DFT results

[r2SCAN+rVV10] Ru₂BaSrO₆ (I-42m) (remark: doubtful: it includes the strain energy of another functional's geometry): energy of formation = -2.08 eV/atom
[PBEsol+D3] Al₄Se₃S (P3m1): mean electron mass = 0.67 m_e
[PBEsol] ZnO (zinc monoxide), -1.5% [0001] uniaxial strain: energy relative to the unstrained cell = 1.201 meV/atom, uniaxial stress, positive in tension = -2.042 GPa
[PBE] GeSnSSe (P4/mmm): shear modulus (Hill average) = 32.45 GPa, Young's modulus (Hill average) = 81.33 GPa, elastic constant C11 = 93.13 GPa, elastic constant C12 = 56.49 GPa, elastic constant C13 = 12.78 GPa, elastic constant C33 = 144.1 GPa
[PBE+D3] Pb₂Cs₂Cl₃Br₃ (P-4m2), external pressure of 2 GPa: hole mass (harmonic mean over directions) = 0.107 m_e
[PET-OMat-S (machine-learned potential)] Cu2PbNP (P4/mmm): bulk modulus = 82 GPa
[LDA] Mn2FePd3 (Cmmm), +5.4% shear strain between [100] and [001]: density of states within about 0.2 eV of the Fermi level = 1.085 states/eV per atom, spin polarisation near the Fermi level = -21.05 %, largest spin moment on one atom = 3.254 μB, energy relative to the unstrained cell = 13.21 meV/atom, shear stress = 5.908 GPa
[PBE0@PBE] CaZnO2 (P3m1), -1% biaxial strain in the (0001) plane: calculated smallest direct gap = 4.870 eV
[PBE] LiH (lithium hydride) (Fm-3m): Poisson's ratio (Hill average) = 0.074, longitudinal speed of sound in a polycrystal = 10.89 km/s, transverse speed of sound in a polycrystal = 7.386 km/s, elastic Debye temperature = 1194 K; vs expt.: Poisson's ratio 0.106 (isotropic average of measured elastic constants), longitudinal speed of sound 10.67 km/s (polycrystal, 298 K, 6Li isotope, ultrasound), transverse speed of sound 7.18 km/s (polycrystal, 298 K, 6Li isotope, ultrasound), Debye temperature 936 K (0 to 298 K, calorimetric, average over temperature range)
[PBE] D022 hafnium trialuminide: volume = 17.3 Å³/atom
[r2SCAN] Cs2AlGaS4 (C2), +1.2% biaxial strain in the (001) plane: energy relative to the unstrained cell = 0.612 meV/atom, mean in-plane stress, positive in tension = 0.335 GPa
[PET-OMAD-S+D3(BJ) (machine-learned potential)] W3MoSe8 (Pmm2), +3% biaxial strain in the (010) plane: energy relative to the unstrained cell = 25.13 meV/atom, mean in-plane stress, positive in tension = 6.807 GPa
[LDA] WReSe₄ (P-6m2): net moment = 0.00 μB/atom
[LDA] NiCoO₂ (P2/m), biaxially strained by +2.4% in the (001) plane, cell otherwise fixed: net moment = 0.00 μB/atom
[GFN1-xTB (tight binding)] CuPt-ordered AlGaAs₂, under biaxial strain of +3.6% in the (0001) plane: energy relative to the unstrained cell = 20.69 meV/atom, mean in-plane stress, positive in tension = 3.833 GPa
[PBE] InBi (indium monobismuthide) (F-43m), biaxially strained by +3% in the (110) plane, cell otherwise fixed (remark: doubtful): density of states within about 0.2 eV of the Fermi level = 0.105 states/eV per atom
[r2SCAN] spinel nickel(II) chromite (Fd-3m), under biaxial strain of +3% in the (001) plane: volume = 10.3 Å³/atom; vs expt.: unstrained NiCr2O4 (Fd-3m): volume 10.24 Å³/atom (302 K, diffraction)
[PBE+U] LuCrO₃ (lutetium chromite) (R-3c): largest spin moment on one atom = 2.584 μB; vs expt.: LuCrO3 (Pnma): ordered moment 2.76 μB (for Cr, at 1.5 K, by neutron diffraction, on a powder)
[PBEsol] NiCoHfSi₂ (I-4m2), under +2.4% shear between [001] and [110]: mean distance to the nearest neighbour = 2.344 Å, shortest distance from Si to its first shell of neighbours = 2.225 Å, longest distance from Si to its first shell of neighbours = 2.296 Å
[PBEsol] Co₃NiSiPb (P3m1), -0.5% [0001] uniaxial strain: volume = 12.8 Å³/atom
[LDA] KCaF3 (Pm-3m): calculated band gap = 6.28 eV; vs expt.: KCaF3 (Pnma): band gap 10.86 eV
[PBEsol] Al₂Ni₂ZrHf (Amm2), under biaxial strain of +1% in the (001) plane: density of states within about 0.4 eV of the Fermi level = 0.529 states/eV per atom, energy relative to the unstrained cell = 2.408 meV/atom, mean in-plane stress, positive in tension = 2.381 GPa
[r2SCAN] Nb₂TaAsO₁₀ (Pm), -2% [010] uniaxial strain: hole mass (harmonic mean over directions) = 1.792 m_e, energy relative to the unstrained cell = 3.836 meV/atom, uniaxial stress, positive in tension = -4.440 GPa
[LDA] SnZrSe₄ (P-3m1), under biaxial strain of +2% in the (0001) plane: calculated band gap = 0.16 eV